Calculated properties

| Formula | Space group | System | Method | Remark | Result | experiment |
|---|---|---|---|---|---|---|
| Tl<sub>2</sub>SrSe<sub>2</sub>O<sub>8</sub> | No. 166 | - | r2SCAN+rVV10 | - | volume 15.9 Å³ per atom | - |
| Ba3Ni2PtO9 | Pnma | - | r2SCAN+U | - | mean surface energy of the equilibrium shape 0.83 J/m²; share of the equilibrium shape on its main form of face 49 %; flatness of the equilibrium shape 1.04; elongation of the equilibrium shape 2.71; sphericity of the equilibrium shape 0.82; formation energy of a 5 nm particle -1.747 eV per atom | - |
| PbY8Ta3O21 | C2 | (001) surface | r2SCAN | - | surface energy 1.20 J/m² | - |
| Y3AlO6 | Cmc21 | - | HSE06 | - | volume 13.0 Å³ per atom | - |
| LiSi2N3 | Cmc21 | - | r2SCAN | - | formation energy -1.32 eV per atom | - |
| ZnMg<sub>2</sub>O<sub>3</sub> | No. 139 | H<sub>i</sub> | derived from HSE06, and from the study of a defect (r2SCAN, against HSE06's band edges, with one trapped carrier's self-interaction removed), and from the study of a defect (r2SCAN, against HSE06's band edges) | - | formation energy of H⁺ at hydrogen's donor level 3.51 eV | - |
| Ca<sub>4</sub>Ga<sub>4</sub>Al<sub>2</sub>O<sub>14</sub> | No. 8 | - | HSE06 | - | calculated band gap 4.68 eV | - |
| BiHf3Si3BO16 | P-4m2 | - | r2SCAN+rVV10 | - | magnetic moment 0.00 μB per atom | - |
| Cu<sub>2</sub>TiScAs<sub>3</sub> | No. 160 | - | r2SCAN | - | formation energy -0.74 eV per atom | - |
| CaF2-type nickel disilicide | - | - | LDA | - | magnetic moment 0.00 μB per atom | - |
| (H3O)CdCl2F | P-3m1 | - | HSE06 | - | calculated band gap 5.04 eV | - |
| GeSi<sub>2</sub>Te<sub>4</sub>SeS | No. 24 | - | an optimally tuned hybrid (PBE-based, with a spin-orbit correction) | - | calculated excess of the least direct gap over the band gap, by the optimally tuned hybrid 0.09 eV | - |
| Pb4Hf9N6 | R-3m | - | r2SCAN | - | density 13.41 g/cm³; energy above competing phases 93 meV/atom; cohesive energy 6.30 eV/atom; states at Fermi level 0.34 per eV per atom | - |
| HfSc<sub>2</sub>MgTe<sub>6</sub> | No. 141 | - | r2SCAN+rVV10 | - | shear modulus 16 GPa; Young's modulus 42 GPa | - |
| bixbyite Ti2O3 | Ia-3 | - | r2SCAN+U | - | magnetic moment 0.40 μB per atom | - |
| Ir<sub>6</sub>Pd<sub>3</sub>Cs<sub>2</sub>Te<sub>12</sub> | No. 162 | - | r2SCAN | - | density 8.68 g/cm³; energy above competing phases 115 meV/atom; cohesive energy 4.01 eV/atom; states at Fermi level 0.68 per eV per atom | - |
| Hg<sub>3</sub>Ni | No. 67 | - | r2SCAN | - | density 12.89 g/cm³; energy above competing phases 41 meV/atom; cohesive energy 1.48 eV/atom; states at Fermi level 0.34 per eV per atom | - |
| BiNaTeS | No. 129 | - | HSE06 | - | calculated least direct gap 1.09 eV; calculated band gap with spin-orbit coupling 0.39 eV | - |
| MnIrBi4 | P21212 | (001) surface | r2SCAN+rVV10 | - | surface energy 0.81 J/m² | - |
| Cu<sub>4</sub>Te<sub>2</sub>SCl | No. 121 | - | r2SCAN | - | bulk modulus 60 GPa | - |
| ZrAgO<sub>3</sub> | No. 2 | - | r2SCAN | the magnetic order is undecided | magnetic moment 0.00 μB per atom | - |
| HfTa2Co2CuInSn2 | Imm2 | (110) surface, no spin | r2SCAN | - | surface energy 2.16 J/m² | - |
| Ni<sub>2</sub>Mg<sub>7</sub>CaO<sub>10</sub> | No. 12 | - | r2SCAN, without spin-orbit coupling, at 300 K | - | density-of-states mass of the electrons 4.36 mₑ; density-of-states mass of the holes 24.26 mₑ | - |
| Ag<sub>2</sub>Sr<sub>2</sub>SeSF<sub>2</sub> | No. 160 | - | r2SCAN+rVV10 | - | density 5.47 g/cm³; energy above competing phases 72 meV/atom; cohesive energy 4.44 eV/atom | - |
| La<sub>2</sub>PF<sub>2</sub> | No. 164 | - | r2SCAN | - | shear modulus 42 GPa; Young's modulus 108 GPa | - |
| cadmium silicon diphosphide (CdSiP<sub>2</sub>) | No. 122 | - | GLLB-SC | - | calculated band gap in GLLB-SC 2.36 eV | band gap 2.2 eV |
| Nb<sub>6</sub>Sc<sub>4</sub>CeCaO<sub>24</sub> | No. 2 | - | r2SCAN | - | volume 12.1 Å³ per atom | - |
| LiMgAlTeO6 | R3 | - | r2SCAN | - | density 4.64 g/cm³; energy above competing phases -6 meV/atom; cohesive energy 4.91 eV/atom | - |
| Nb<sub>2</sub>Zr<sub>2</sub>SrBa<sub>3</sub>O<sub>12</sub> | No. 148 | Vac<sub>Zr</sub><sup>0</sup>, Zr-rich chemical potentials | r2SCAN | - | formation energy 0.51 eV | - |
| Nb<sub>14</sub>Pt<sub>2</sub>N<sub>13</sub> | No. 166 | - | r2SCAN | - | density 9.40 g/cm³; energy above competing phases 46 meV/atom; cohesive energy 6.88 eV/atom; states at Fermi level 0.16 per eV per atom | - |
| Zn<sub>3</sub>Mo<sub>2</sub>Ge | No. 213 | - | r2SCAN | - | formation energy 0.10 eV per atom | - |
| Hg<sub>2</sub>Ti | No. 139 | (1 0 5) face | r2SCAN | - | surface energy 0.87 J/m² | - |